Simulation summary

compound	symmetry	case	method	remark	result	experiment
Ag$_5$Se	P$\bar{6}$2m, #189	-	DFT-PBEsol	-	formation energy 0.0 eV/atom	-
BiAlO3	P4mm	at 20 GPa	CAM-B3LYP	-	volume 10 Å³/atom	-
ZnIrFeTi	F$\bar{4}$3m, #216	-	DFT (LDA)	-	density of states within about 0.2 eV of the Fermi level 0.932 states/eV per atom; mean Fermi velocity 2.305 10⁵ m/s; spin polarisation near the Fermi level -66.19 %; shear modulus (Hill average) 87.19 GPa; Young's modulus (Hill average) 232.9 GPa; elastic constant C11 307.9 GPa	-
InMgTlCl$_6$	P312, #149	-	PET-OMat-S (machine-learned potential)	-	volume 30 Å³/atom	-
ordered Ga$_{0.4}$Al$_{0.6}$Sb	R3m, #160	-	SG4	-	calculated band gap 0.6 eV	-
BaBeGeO4	Cm	-	MACE-MPA-0 (machine-learned potential)	-	lowest optical phonon at the zone centre (negative if imaginary) -29.40 cm⁻¹	-
Y2SnAlC	P4/mmm	-	DFT-r2SCAN	-	density 5.487 g/cm³; mean distance to the nearest neighbour 2.454 Å; lattice constant a 5.017 Å; lattice constant c 4.034 Å; mean distance from the Sn site to its 22 nearest neighbours 3.666 Å	-
CuLuSi	P6$_3$mc, #186	+3% biaxial strain parallel to (0001)	PET-OMat-S (machine-learned potential)	-	lowest optical phonon at the zone centre (negative if imaginary) 93.55 cm⁻¹	-
VRhGe	F-43m	-	DFT-HSE06	-	volume 16 Å³/atom	-
Sn$_2$TeSe$_4$S$_2$	C2, #5	-	r²SCAN+rVV10	without LO-TO splitting	highest zone-center phonon 293 cm-1	-
Al$_2$Zn$_3$	I4/mmm, #139	-	DFT-PBEsol	-	bulk modulus 86 GPa	-
TaAlCa$_2$O$_6$	Fm$\bar{3}$m, #225	-	DFT-r2SCAN	-	calculated band gap 4.1 eV	-
Sc$_2$LaF$_3$At$_6$	Cm, #8	-	r²SCAN+D3(BJ)	-	lowest optical phonon at the zone centre (negative if imaginary) 43.26 cm⁻¹	-
ordered In$_{0.8}$Al$_{0.2}$P	R3m, #160	-	DFT-PBEsol	-	bulk modulus 70 GPa	-
Zr$_3$CdN$_4$	I4/mmm, #139	-	DFT-r2SCAN	-	density 7.422 g/cm³; mean distance to the nearest neighbour 2.283 Å; lattice constant a 4.595 Å; lattice constant c 9.371 Å; mean distance from the Cd site to its 6 nearest neighbours 2.341 Å	-
HfGeO4	I41/a	-1.2% biaxial strain in the (001) plane	AM05	-	energy relative to the unstrained cell 4.599 meV/atom; mean in-plane stress, positive in tension -6.104 GPa	-
AlAuYLi	F$\bar{4}$3m, #216	-	DFT (LDA)	-	electron effective mass 0.59 m_e	-
Rb$_2$Mg$_2$SbBi	P4mm, #99	-	optPBE-vdW	-	volume 35 Å³/atom	-
Cd$_5$BeS$_4$Se$_2$	Cm, #8	-	optB88-vdW	-	calculated band gap 1.0 eV	-
TaSrP$_2$O$_8$	C2/m, #12	+2% biaxial strain parallel to (001)	PET-OMAD-S (machine-learned potential)	without LO-TO splitting	highest zone-center phonon 1164 cm-1	-
AlPt$_3$	Pm$\bar{3}$m, #221	-1.2% biaxial strain parallel to (001)	MEAM (force field)	-	volume 14 Å³/atom	-
In$_3$CuP$_2$Se$_2$	P$\bar{4}$m2, #115	-	PET-OMAD-S (machine-learned potential)	-	volume 25 Å³/atom	-
TiAl	Cmme, #67	-	DFT-PBEsol	doubtful: it relaxed to a cell whose proportions differ from the given one's by over 8%	formation energy -0.2 eV/atom	TiAl (P4/mmm): formation enthalpy -72.7 kJ/mol
Mo$_2$VTiO$_6$	R3, #146	-	PET-OMat-S (machine-learned potential)	-	volume 12 Å³/atom	-
InAl2NSb2	Cm	-	BLYP	doubtful: it includes the strain energy of another functional's geometry	formation energy -0.3 eV/atom	-
AlTlNAs	R3m, #160	-	DFT-r2SCAN	-	lowest optical phonon at the zone centre (negative if imaginary) 21.57 cm⁻¹	-
ordered InP$_{0.2}$As$_{0.8}$	I$\bar{4}$m2, #119	-	SOGGA11	-	bulk modulus 57 GPa	-
MgBeSi2As4	I-4	-	HISS	-	electron effective mass 0.34 m_e	-
GaIn$_3$PSb$_3$	R3m, #160	-	DFT-HSE06	-	density of states within about 0.2 eV of the Fermi level 0.021 states/eV per atom	-
Na2PbHgCl6	R3	+0.75% uniaxial strain along [1-100]	DFT (LDA)	-	volume 25 Å³/atom	-
Ba2AlInO5	Fmm2	-	DFT-r2SCAN	doubtful	hole mass (harmonic mean over directions) 2.494 m_e	-
Zr4CdGa	I422	+2% uniaxial strain along [110], other dimensions held	DFT (LDA)	-	density of states within about 0.2 eV of the Fermi level 1.146 states/eV per atom	-